DFT results

WPt6Cu in P4/mmm, tetragonal, Pt-site Co (Co_Pt) (next to 4 Cu and 8 Pt), 1 in 24; r2SCAN+rVV10; density of states within about 0.4 eV of the Fermi level: 0.604 states/eV per atom; spin polarisation near the Fermi level: -5.71 %; net spin moment of the cell: 2.744 μB; largest spin moment on one atom: 2.269 μB
Mg2Rh5AlB2 in P4/mbm, tetragonal; HSE03; density of states within about 0.4 eV of the Fermi level: 0.218 states/eV per atom
V5MoMn4(101) surface in P4/mmm, tetragonal, 5.6 Å film; r²SCAN; work function: 4.00 eV
zinc-blende ZnTe, Zn-site P (P_Zn), 1 in 16; GAM (remark: doubtful: the cell's symmetry or starting geometry may have kept it from a lower structure); substitution energy: 3.18 eV
Sn3Si5C6Ge2 in R3m, rhombohedral; LDA (remark: doubtful: it includes the strain energy of another functional's geometry); formation energy: 0.40 eV per atom
GeP in R-3m, rhombohedral; HSE06+D3(BJ) (remark: doubtful); calculated band gap: 0.34 eV [lab value: GeP (C2/m): band gap = 0.9 eV]
Ni3Ge in P6_3/mmc, hexagonal, neutral Ge-on-Ni antisite (Ge_Ni), 24-atom cell, Ni-rich; HSE06 (remark: doubtful: it includes the strain energy of another functional's geometry); formation energy: 0.94 eV
Sc5Pd4Al in P4/mmm, tetragonal; BEEF-vdW (remark: doubtful: it includes the strain energy of another functional's geometry); formation energy: -0.78 eV per atom
La3TiSb5 in P6_3/mcm, hexagonal, Ti-site Zr (Zr_Ti), 1 in 4; HISS; density of states within about 0.4 eV of the Fermi level: 0.247 states/eV per atom
Sr3SbBr3 in Pm-3m, cubic, Sb-site Bi (Bi_Sb), 1 in 4; r²SCAN; substitution energy: 0.47 eV
MnRe5Cd2Ge4 in Cmmm, orthorhombic; r2SCAN+rVV10 (remark: not the ground state); volume: 17.7 Å³ per atom
Ba3SiO5 in I4/mcm, tetragonal, Si-site B (B_Si), 1 in 8; r²SCAN; lattice constant a: 7.280 Å; lattice constant c: 11.21 Å; mean distance from the doped site to its 4 nearest neighbours: 1.512 Å; change in volume per atom: -1.038 %
TiRu2Al in P4/mmm, (110) surface, 8.5 Å film; r²SCAN; work function: 4.58 eV
LaPd4AlIn in I-4m2, tetragonal; HSE06; density of states within about 0.4 eV of the Fermi level: 0.345 states/eV per atom
LaNiGa in P6_3/mmc, hexagonal; PET-OMat-S (machine-learned potential) (remark: doubtful: it relaxed to a cell whose proportions differ from the given one's by over 8%); bulk modulus: 71 GPa
In6GaAs2Sb5 in R3m, rhombohedral; r²SCAN; lattice constant a: 4.513 Å; lattice constant c: 77.34 Å
Cd3Hg2S4Te in Imm2, orthorhombic, neutral Te-on-Hg antisite (Te_Hg) (next to 4 S), 30-atom cell, from the pure elements; r²SCAN; formation energy: 2.24 eV
Sb2SSe2 in R3m, Br substituting for S, 1 in 7; r2SCAN+D3(BJ) (remark: doubtful); lattice constant c: 28.93 Å; mean distance from the doped site to its 3 nearest neighbours: 3.133 Å; change in volume per atom: 5.009 %
KGaSe2 in C2/c, monoclinic; HSE06; volume: 31.1 Å³ per atom
Nb3V(110) surface in Fm-3m, cubic, 6.8 Å film; GGA-PBEsol; density of states within about 0.2 eV of the Fermi level: 1.435 states/eV per atom
Sc2GaSn3, (001) thin film, about 8 Å thick (on the ordered crystal's own axes), with Zn for the outermost Sn; HISS+SOC; calculated band gap: 0.00 eV
La3Ag2 in Fmmm, orthorhombic; r²SCAN; bulk modulus: 37 GPa
Li4OsH6 in R-3c, rhombohedral, Os-site Co (Co_Os), 1 in 4; HSE06 (remark: doubtful: it includes the strain energy of another functional's geometry); substitution energy: 1.61 eV
TaNb2WCo12 in P3m1, Hf substituting for Nb (site 1 of 2), 1 in 6; r2SCAN+SOC; density of states within about 0.4 eV of the Fermi level: 0.859 states/eV per atom